Calculations on ordered Zn0.5Cd0.5Se (space group No. 65) with r²SCAN0 yield a theoretical band gap of 2.89 eV. Experiment gives Zn0.5Cd0.5Se (alloy, F-43m) a band gap of 2.1 eV (experimental value quoted from Adachi's 2009 compilation).
Calculations on In3SbP3As (space group No. 38) with HISS+SOC yield a volume of 25.4 Å³/atom.
With optB86b-vdW, we obtain for zincblende gallium antimonide ((001) plane strained biaxially by -1%) (remark: without LO-TO splitting) a top optical phonon of 218 cm-1. Experiment gives unstrained GaSb (zinc blende, F-43m) a highest zone-centre phonon of 225.6 cm⁻¹ (Raman scattering).
Calculations on ordered LiGaSe1.5Te0.5 (space group No. 5) ((010) plane strained biaxially by +1%) with DD-r²SCANH+SOC yield a theoretical smallest direct gap of 3.276 eV.
With r²SCAN, we obtain for Pd5Si (space group No. 155) a density of states within about 0.2 eV of the Fermi level of 0.633 states/eV per atom.
With rev-vdW-DF2, we obtain for 3R-WS2 (space group R3m) (+2.4% uniaxial strain along [1-100]) (remark: doubtful: two programs disagree under rev-vdW-DF2) a lattice thermal conductivity along the c axis at 300 K of 2.967 W/(m K). In experiments on unstrained WS2 (P63/mmc), the thermal conductivity is 1.7 W/(m K) (along c, 295 K).
Calculations on InGa2N3 (space group No. 44) ((100) plane strained biaxially by +2%) with HSE yield a theoretical smallest direct gap of 1.599 eV.
With GGA-PBEsol, we obtain for Na2Li2HfO4 (space group C2/m) a bulk modulus of 74 GPa.
With SG4, we obtain for Zr4AgGa (space group No. 97) a density of states within about 0.4 eV of the Fermi level of 1.139 states/eV per atom.
Calculations on K2InBiCl6 (space group No. 146) (+2.25% [11-20]/[0001] shear strain) with r²SCAN yield a lowest optical phonon at the zone centre (negative if imaginary) of 45.65 cm⁻¹, a mean electronic relative permittivity of 3.386 and a long-wavelength refractive index (mean over directions) of 1.840.
With GGA-PBEsol, we obtain for ordered In0.75Al0.25Sb0.5As0.5 (space group No. 160) (+2.4% biaxial strain in (0001), no Poisson relaxation) a theoretical band gap of 0.00 eV.
Calculations on wurtzite BeS (space group P63mc) with r²SCANh yield a volume of 14.4 Å³/atom.
Calculations on Ga4B2As5Sb (space group No. 156) with PET-MAD-S 1.6 (machine-learned potential) (remark: without LO-TO splitting) yield a top optical phonon of 597 cm-1.
With SCAN+rVV10, we obtain for Re2MoS5Se (space group No. 8) a volume of 18.5 Å³/atom.
Calculations on H2HgF4 (space group No. 12) (at p = 3 GPa) with r²SCAN+D3(BJ) (remark: doubtful: two programs disagree under rVV10; without LO-TO splitting) yield a top optical phonon of 2322 cm-1.
Calculations on Ga6P5Sb (space group No. 156) with PET-OMat-S (machine-learned potential) yield a lowest optical phonon at the zone centre (negative if imaginary) of 37.87 cm⁻¹, a mean lattice thermal conductivity at 300 K of 16.29 W/(m K), a lattice thermal conductivity across the c axis at 300 K of 20.72 W/(m K), a lattice thermal conductivity along the c axis at 300 K of 7.426 W/(m K) and a mean lattice thermal conductivity at 300 K with a single isotope of each element of 16.86 W/(m K).
With r²SCAN, we obtain for BaMg2O3 (space group No. 71) (at p = 4 GPa) a volume of 12.8 Å³/atom.
With GGA-PBEsol, we obtain for TiRu2RhAl2 (space group No. 65) (remark: without LO-TO splitting) a top optical phonon of 349 cm-1.
With GGA-PBEsol, we obtain for RbLiCdO2 (space group C2/m) (+2% biaxial strain in the (001) plane) a volume of 16.4 Å³/atom.
Calculations on ZrTiPdPtSi2 (space group I212121) with r²SCAN yield an energy of formation of -0.92 eV/atom.
With r²SCAN, we obtain for Rh5Sn (space group No. 65) (remark: without LO-TO splitting) a top optical phonon of 223 cm-1.
Calculations on Ta2VN3 (space group No. 194) with r²SCAN yield a density of states within about 0.4 eV of the Fermi level of 0.369 states/eV per atom.
Calculations on KHg2BSe2S2 (space group Pmn21) with r²SCAN yield an energy of formation of -0.49 eV/atom.
With r²SCAN, we obtain for Sn2SiC (space group P3m1) (-1% uniaxial strain along [0001]) a volume of 21.3 Å³/atom.
With MS0, we obtain for Rh3AuAl4 (space group No. 123) a density of states within about 0.2 eV of the Fermi level of 0.249 states/eV per atom.
Calculations on FeMo5Ge2 (space group No. 115) with GGA-PBEsol (remark: doubtful: two programs disagree under PBEsol) yield a density of states within about 0.4 eV of the Fermi level of 0.680 states/eV per atom.
Calculations on ZnCd2 (space group Fm-3m) with GGA-PBEsol (remark: without LO-TO splitting) yield a top optical phonon of 154 cm-1.
With HSE, we obtain for ordered Si0.5Ge0.5O2 (space group No. 1) ((100) plane strained biaxially by -0.5%) a theoretical band gap of 6.42 eV.
Calculations on InGa2Al3P6 (space group No. 156) with GGA-PBEsol yield a transverse speed of sound in a polycrystal of 3.563 km/s and an elastic Debye temperature of 427.4 K.
With DFT-LDA, we obtain for Ag3In2GaO6 (space group C2/m) a volume of 13.2 Å³/atom.
Calculations on Li6AgAuO2 (space group No. 187) with WC yield a theoretical band gap of 0.24 eV.
Calculations on TiPdAuIn (space group No. 216) with GGA-PBEsol yield an energy of formation of -0.47 eV/atom.